First-principles data

[PBEsol] Al3PAsSb (space group P1), Ti substituting for Al (site 6 of 6), 1 in 24 (remark: doubtful: the moment doesn't fit the electron count, so bands are partly filled on this k-mesh): calculated largest spacing between adjacent energy levels near the Fermi level = 0.586 eV, calculated E_gap (HOMO-LUMO) = 0.000 eV
[HSE06] Sc3In2AlN6 (space group Pmm2), Ti substituting for Sc (site 2 of 3), 1 in 12 (remark: doubtful: a missing or small moment may come from starting with too little spin, or none): calculated largest spacing between adjacent energy levels near the Fermi level = 2.122 eV, total spin magnetic moment of the cell = 0.000 μB, highest spin moment of any atom = 0.001 μB
[BEEF-vdW] Mg2GeSiN4 (space group Pmn21), In substituting for Si, 1 in 4: calculated largest spacing between adjacent energy levels near the Fermi level = 2.104 eV, calculated E_gap (HOMO-LUMO) = 0.000 eV
[optB88-vdW] Ir2K3O6 (space group R-3, #148), neutral Ir monovacancy (V_Ir) (site 1 of 3), 44-site supercell: calculated largest spacing between adjacent energy levels near the Fermi level = 0.227 eV, calculated E_gap (HOMO-LUMO) = 0.227 eV
[HSE06] Al2Cu2S3Se (space group C2, #5): calculated largest spacing between adjacent energy levels near the Fermi level = 2.867 eV, calculated E_gap (HOMO-LUMO) = 2.867 eV
[LDA] Al7P4As3 (space group R3), Si substituting for P (site 2 of 2), 1 in 12: calculated largest spacing between adjacent energy levels near the Fermi level = 1.165 eV, calculated E_gap (HOMO-LUMO) = 0.000 eV
[PBEsol] rhombohedral bismuth ferrite, Fe-site B (B_Fe), 1/8 substitution: calculated largest spacing between adjacent energy levels near the Fermi level = 0.831 eV, calculated E_gap (HOMO-LUMO) = 0.831 eV
[PBEsol] TiMnSc2O6 (space group R3, #146): calculated largest spacing between adjacent energy levels near the Fermi level = 1.083 eV, calculated E_gap (HOMO-LUMO) = 1.083 eV
[HSE06] Ga8PAs6Sb (space group Pm), Se substituting for As (site 6 of 6), 1 in 12 (remark: doubtful): calculated largest spacing between adjacent energy levels near the Fermi level = 0.533 eV
[HSE06] Ba2LuSbO6 (space group Fm-3m): calculated largest spacing between adjacent energy levels near the Fermi level = 5.406 eV, calculated E_gap (HOMO-LUMO) = 5.406 eV
[HSE06] Cd2CaCs2Te4 (space group C2/m, #12): calculated largest spacing between adjacent energy levels near the Fermi level = 2.360 eV, calculated E_gap (HOMO-LUMO) = 2.360 eV
[DD-r2SCANH] FeNaK2O3 (space group Cmme, #67): calculated largest spacing between adjacent energy levels near the Fermi level = 4.905 eV, calculated E_gap (HOMO-LUMO) = 4.905 eV, highest spin moment of any atom = 3.930 μB
[HSE06] GaIn2AsSb2 (space group I-4m2, #119), neutral Sb monovacancy (V_Sb), 30-site supercell: calculated largest spacing between adjacent energy levels near the Fermi level = 0.849 eV, calculated E_gap (HOMO-LUMO) = 0.000 eV
[HSE06] K3Ag3Os3ICl17 (space group P1): calculated largest spacing between adjacent energy levels near the Fermi level = 1.484 eV, calculated E_gap (HOMO-LUMO) = 1.285 eV, highest spin moment of any atom = 1.363 μB
[PBEsol] Mg2HgZn2Se5 (space group I-4m2), As substituting for Se (next to 4 Mg), 1 in 25 (remark: doubtful: the moment doesn't fit the electron count, so bands are partly filled on this k-mesh): calculated largest spacing between adjacent energy levels near the Fermi level = 0.864 eV, calculated E_gap (HOMO-LUMO) = 0.000 eV
[r2SCAN+D3(BJ)-ATM] Ba3PAs (space group Cmmm, #65), As-site Sn (Sn_As) (4-fold site), 1/6 substitution: calculated largest spacing between adjacent energy levels near the Fermi level = 0.260 eV, calculated E_gap (HOMO-LUMO) = 0.260 eV
[r2SCAN-L] Al4BaSeS6 (space group P1, #1), far configuration: calculated largest spacing between adjacent energy levels near the Fermi level = 3.240 eV, calculated E_gap (HOMO-LUMO) = 3.240 eV
[r²SCAN] gadolinium oxyorthosilicate (space group P2_1/c, #14), Si-site Sb (Sb_Si), 1/4 substitution (remark: doubtful): calculated largest spacing between adjacent energy levels near the Fermi level = 1.724 eV; vs experimental value: undoped Gd2SiO5 (P21/c): band gap = 5.95 eV
[PBEsol] perovskite GaYO3, O-site S (S_O) (4-fold site), 1/24 substitution: calculated largest spacing between adjacent energy levels near the Fermi level = 3.315 eV, calculated E_gap (HOMO-LUMO) = 3.315 eV
[HSE06] AlCa2GeAs (space group P-1, #2), As-site P (P_As), 1/6 substitution: calculated largest spacing between adjacent energy levels near the Fermi level = 0.369 eV, calculated E_gap (HOMO-LUMO) = 0.369 eV
[HSE06] ThFeH6 (space group R-3m): calculated largest spacing between adjacent energy levels near the Fermi level = 3.414 eV, calculated E_gap (HOMO-LUMO) = 3.414 eV
[HSE06] RhNiF6 (space group P312, #149) (remark: doubtful): calculated largest spacing between adjacent energy levels near the Fermi level = 1.858 eV
[DD-RSH-CAM] SnHfGe2O8 (space group C2/m, #12): calculated largest spacing between adjacent energy levels near the Fermi level = 5.227 eV, calculated E_gap (HOMO-LUMO) = 5.227 eV
[HSE06] Bi2MnNiO6 (space group P21/c), neutral Mn-on-Ni antisite, 40-atom cell (remark: doubtful): calculated largest spacing between adjacent energy levels near the Fermi level = 0.469 eV